r²SCAN predicts that tetragonal U3Si has a heat of formation of -0.3 eV per atom. In experiments on it, the formation enthalpy is -22 kcal/mol (298 K).
revPBE+D3 predicts that hedenbergite (FeCaSi2O6) has a spin moment of iron of 3.41 μ_B.
BEEF-vdW gives CsLaP4O12 (space group P21) a heat of formation of -2.5 eV per atom.
LAK gives alpha-V2C a longitudinal sound speed c_l of 8.56 km/s, a S-wave velocity V_S of 4.63 km/s and a Θ_D of 690 K. Experimentally, VC0.5 (alloy, orthorhombic, Pbcn) has a Debye temperature of 490 K (calorimetric).
LAK predicts that NiPS3 (space group C2/m) (using the r2SCAN-rVV10 relaxed structure) has a calculated E_g (direct) of 2.03 eV. As measured, it has an optical gap of 1.6 eV (monoclinic).
BEEF-vdW gives Sr2Bi2O5 (space group Pnma) a lattice parameter along the a axis of 14.777 Å, a length of lattice vector b of 6.275 Å and a unit-cell edge length c of 7.787 Å. Experimentally, Sr2Bi2O5 (Pnma) has a = 14.307 Å (powder XRD, on the paper's own axes).
PBE0 gives rock-salt SrS (space group Fm-3m) a V/N of 27 Å³/atom. In experiments on it, the volume is 27.26 Å³/atom (diffraction).
HSE gives B1 RbCl an elastic modulus C33 of 34.2 GPa, an elastic modulus C44 of 5.4 GPa and an elastic modulus C66 of 5.4 GPa. Experimentally, RbCl (Fm-3m) has a C44 of 4.7 GPa (single crystal, 300 K).